DFT results

compound & symmetry & case & functional & remark & V/N [Å³ per atom] & experiment \\
\hline
tetragonal BaSi$_2$Zn$_2$ & I4/mmm, no. 139 & - & PBEsol & - & 19.7 & - \\
galena (PbS) & - & initial structure: rock salt & LDA & - & 25.1 & volume 25.91 Å³/atom (150 K, diffraction) \\
AlB2-type B$_2$Zr & - & -1% equibiaxial strain in (10$\bar{1}$0) & optB86b-vdW & - & 10.1 & unstrained B2Zr (P6/mmm): volume 10.18 Å³/atom (diffraction) \\
hexagonal AsNb & P6$_3$/mmc, no. 194 & - & SCAN & - & 17.7 & AsNb (I41md): volume 17.39 Å³/atom (diffraction) \\
tetragonal Al$_5$RhW$_2$ & P4/mmm, no. 123 & - & optB86b-vdW & - & 14.9 & - \\
hcp K & P6$_3$/mmc, no. 194 & - & PET-MAD-S 1.6 (machine-learned potential) & - & 76.6 & K (Im-3m): volume 72.23 Å³/atom (78 K, diffraction) \\
rhombohedral NaS$_2$Y & R$\bar{3}$m, no. 166 & P = 1 GPa & PET-OMAD-S (machine-learned potential) & - & 21.7 & NaS2Y (R-3m) at ambient pressure: volume 22.49 Å³/atom (302 K, diffraction) \\
InAl2As3 & I-4m2 & - & GFN1-xTB (tight binding) & doubtful: it relaxed to a cell whose proportions differ from the given one's by over 8% & 23.0 & - \\
L12 GeNi$_3$ & - & - & SevenNet-0 (machine-learned potential) & - & 11.3 & - \\
tetragonal O$_2$Zr & - & +1% equibiaxial strain in (001) & rVV10 & - & 11.8 & unstrained O2Zr (P42/nmc): volume 11.13 Å³/atom (diffraction) \\
alpha-Ti & P63/mmc & at 9 GPa & PET-MAD-S 1.6 (machine-learned potential) & - & 16.0 & Ti (P63/mmc) at ambient pressure: volume 17.66 Å³/atom (diffraction) \\
cubic N$_4$Ti$_3$Y & Pm$\bar{3}$m, no. 221 & - & WC & - & 10.7 & - \\
trigonal AgTi & P$\bar{3}$m1, no. 164 & - & PET-OMAD-S (machine-learned potential) & - & 16.7 & AgTi (P4/mmm): volume 17.17 Å³/atom (diffraction) \\
InAlSi & F-43m & - & PET-OMat-S (machine-learned potential) & - & 22.8 & - \\
tetragonal C$_2$SiTi & P$\bar{4}$m2, no. 115 & - & PET-MAD-S 1.6 (machine-learned potential) & - & 11.7 & - \\
BaV2H2 & P-3m1 & - & PBE & - & 16.8 & - \\
tetragonal Al$_2$CuRh & P4/mmm, no. 123 & - & PBE & - & 13.6 & - \\
hexagonal Sn & P6$_3$/mmc, no. 194 & - & LDA & - & 33.6 & Sn (I41/amd): volume 27.05 Å³/atom (diffraction) \\
rock-salt INa & - & - & PET-OMAD-S (machine-learned potential) & - & 32.9 & volume 33.90 Å³/atom (diffraction) \\
B1 CTi & - & P = 3 GPa & PBE & - & 10.0 & CTi (Fm-3m) at ambient pressure: volume 10.13 Å³/atom (diffraction) \\
anatase TiO2 & I41/amd & - & revTPSS & - & 11.6 & volume 11.36 Å³/atom (diffraction) \\
diamond (C) & - & P = 20 GPa & non-SCC DFTB (tight binding) & - & 5.5 & C (Fd-3m) at ambient pressure: volume 5.67 Å³/atom (323 K, diffraction) \\
tetragonal NNbTa & P4/nmm, no. 129 & - & r2SCAN & - & 13.1 & - \\
trigonal AlB$_2$N$_2$P & P3m1, no. 156 & -0.75% equibiaxial strain in (0001) & PBEsol & - & 9.4 & - \\
TiIr3 & I4/mmm & - & PET-OMAD-S (machine-learned potential) & - & 14.1 & TiIr3 (Pm-3m): volume 14.21 Å³/atom (diffraction) \\
orthorhombic CSi & Imm2, no. 44 & - & LDA & - & 11.0 & CSi (R3m): volume 10.33 Å³/atom (diffraction) \\
orthorhombic ordered In$_{0.5}$Al$_{0.5}$P$_{0.5}$As$_{0.5}$ & Pmm2, no. 25 & - & RPBE & - & 25.5 & - \\
tetragonal Pt$_2$Si & - & P = 6 GPa & PBE & - & 15.5 & Pt2Si (I4/mmm) at ambient pressure: volume 15.49 Å³/atom (diffraction) \\
CdTe & - & +1.5% equibiaxial strain in (001) & revPBE+D3(BJ) & - & 34.4 & unstrained CdTe (F-43m): volume 34.01 Å³/atom (diffraction) \\
TiP-type AsZr & - & -1% equibiaxial strain in (0001) & PBEsol & - & 19.6 & unstrained AsZr (P63/mmc): volume 20.16 Å³/atom (diffraction) \\
tetragonal ordered Mg$_{0.75}$Zn$_{0.25}$O & P4/mmm, no. 123 & -2.4% equibiaxial strain in (001) & r2SCAN & - & 9.1 & - \\
tetragonal N$_3$TiZr$_2$ & I4/mmm, no. 139 & - & LDA & - & 10.9 & - \\